DFT results

1. C2 Ti1 Zr1 (C2/m), no spin: r2SCAN meta-GGA volume per atom 11.7 Å3/atom
2. B1 Ge2 V5(110) (I4/mcm): r2SCAN meta-GGA (remark: on the VGe side of (110), next to V) DFT-r2SCAN reaction barrier for NH$_3$ dissociation from the adsorbed molecular precursor 0.56 eV, TS energy for NH$_3$ bond scission calculated with the r2SCAN meta-GGA -0.87 eV, dissociative chemisorption energy of NH$_3$ with fragments on neighbouring sites at the r²SCAN level -2.25 eV
3. LaPtGaH2 (P63/mmc), neutral La vacancy, La-rich: r2SCAN meta-GGA formation energy 4.00 eV
4. Al1 Au5 (C2/m): r2SCAN meta-GGA volume per atom 17.1 Å3/atom
5. Gd2 Sn1 (P6$_3$/mmc): r2SCAN meta-GGA E$_f$ -0.75 eV per atom
6. Fe3 Sc2 Si1(10$\bar{1}$0) (P6$_3$/mmc): r2SCAN meta-GGA workfunction 3.69 eV
7. As4 Mo5 (I4/m): r2SCAN meta-GGA net magnetic moment μ 0.00 μB per atom
8. KCrUO6(NO3) (P21/c): r2SCAN meta-GGA bulk elastic modulus 20 GPa
9. MnNiSi (Pnma): r2SCAN meta-GGA net magnetic moment μ 1.02 μB per atom [observed: saturation moment per atom = 0.837 μB (orthorhombic Co2P type, powder, Faraday method)]
10. AgNb8Mo3O30(O2) (P1): r2SCAN meta-GGA volume per atom 14.2 Å3/atom
11. Ge4 Hf4 Sc1 Ta1(121) (P4/m): r2SCAN meta-GGA surface energy γ 1.75 J m⁻²
12. Al1 In2 N3(101) (Imm2): r2SCAN+rVV10 (remark: may be polar) surface energy γ 2.49 J m⁻²
13. orthorhombic calcium metatantalate: r2SCAN meta-GGA volume per atom 12.4 Å3/atom [observed: volume = 12.41 Å³/atom (diffraction)]
14. B1 Ge3 Nb5 (P6$_3$/mcm): r2SCAN meta-GGA net magnetic moment μ 0.00 μB per atom
15. C3 Nb2 Ti1 (Immm): r2SCAN meta-GGA net magnetic moment μ 0.00 μB per atom
16. K1 O2 Sc1(10$\bar{1}$4) (R$\bar{3}$m): r2SCAN meta-GGA surface energy γ 0.62 J m⁻²
17. Pd4ZnAl3 (R-3m), (11-20) surface: r2SCAN meta-GGA (remark: on (11−20), S next to Al and Pd, H to Pd and Zn) dissociative chemisorption energy of H$_2$S with fragments on neighbouring sites at the r²SCAN level -0.83 eV
18. CCTO (calcium copper titanate): r2SCAN meta-GGA maximum local moment m$_{max}$ 0.64 μ_B, μ$_{0M}$ 0.00 T, energy advantage of parallel spin alignment over the best alternative arrangement -6 meV per magnetic atom [observed: ordered moment = 1 μB (perovskite-like, powder, for Cu, neutron diffraction)]
19. Be35 Cu1 Se36 (Cm): r2SCAN meta-GGA calculated energy gap 0.09 eV
20. Cu3AlS4 (I-42m): r2SCAN meta-GGA shear modulus G 24 GPa, modulus of elasticity in tension 66 GPa
21. Hg3 Se4 Zn1 (I$\bar{4}$2m), interstitial F atom: r2SCAN meta-GGA F–host binding energy for a single guest atom 1.53 eV, relaxation volume Ω$_{rel}$ of an interstitial fluorine atom 2.2 Å^3, Δμ$_{tot}$ of the cell upon incorporation of a single F atom 0.00 μ_B
22. I7 Ta3 Te1 (P6$_3$mc): HSE06+D3 calculated energy gap 1.20 eV
23. Ag7 Cr8 Hf8 S32 Sn1 (Fmm2): r2SCAN meta-GGA (remark: the magnetic order is undecided) maximum local moment m$_{max}$ 2.89 μ_B, μ$_{0M}$ 0.25 T, absolute spin polarisation at the Fermi level 75 %, energy advantage of parallel spin alignment over the best alternative arrangement 3 meV per magnetic atom
24. Hf4 N2 Si1 (Cmcm), neutral missing N atom, N-rich: r2SCAN meta-GGA formation energy 3.73 eV
25. S5 Zr1(010) (Cmcm): r2SCAN+D4 VBM depth below vacuum 6.07 eV
26. Fe1 In2 (P4/mmm): r2SCAN meta-GGA D$_{calc}$ 7.61 g cm⁻³, cohesion energy 3.09 eV per atom, total DOS at the Fermi energy 0.25 per eV per atom
27. Cs2GeO2Se (P-1), (101) surface: HSE06, as a correction to r2SCAN+rVV10 (remark: about 1.7 eV less on a face of like energy) HSE06 ionization potential 5.30 eV, EA (HSE06) 1.51 eV
28. Ge2 N6 Sr5 (P2$_1$2$_1$2$_1$): r2SCAN meta-GGA shear modulus G 38 GPa, modulus of elasticity in tension 97 GPa
29. Ag2 Cd1 S4 Si1 (I$\bar{4}$2m): r2SCANh volume per atom 22.3 Å3/atom
30. Ca7Pd8GeTe8O48 (P3): r2SCAN meta-GGA volume per atom 12.9 Å3/atom
31. tetragonal TiSnO$_3$ (P4mm): r2SCAN+U+rVV10 bulk elastic modulus 85 GPa [observed: TiSnO3 (R-3): bulk modulus = 23 GPa (synchrotron powder diffraction in a diamond anvil cell to 19 GPa)]
32. Ca6VO8 (Fm-3m): r2SCAN meta-GGA E$_f$ -3.12 eV per atom